Computed values

[RS-DDH] Mg₃MoO₆ (space group R3, #146): calculated minimum direct energy gap = 4.653 eV
[HSE06] CdHfO₃ (space group R3̄, #148), on the lattice of CaHfO3: calculated minimum direct energy gap = 4.577 eV
[HSE06] defect chalcopyrite MgGa₂Se₄: calculated minimum direct energy gap = 2.916 eV, hole effective mass (harmonic mean over directions) = 0.900 m₀, Voigt–Reuss–Hill shear modulus = 20.79 GPa, Hill-averaged Young's modulus = 52.87 GPa, single-crystal elastic constant C11 = 55.95 GPa, single-crystal elastic constant C12 = 25.52 GPa [experimental value: band gap = 2.96 eV (defect chalcopyrite-like, tetragonal, powder, 300 K, UV-Vis-NIR diffuse reflectance)]
[HSE06] BaAg2GeS2Te2 (space group C2): calculated minimum direct energy gap = 1.262 eV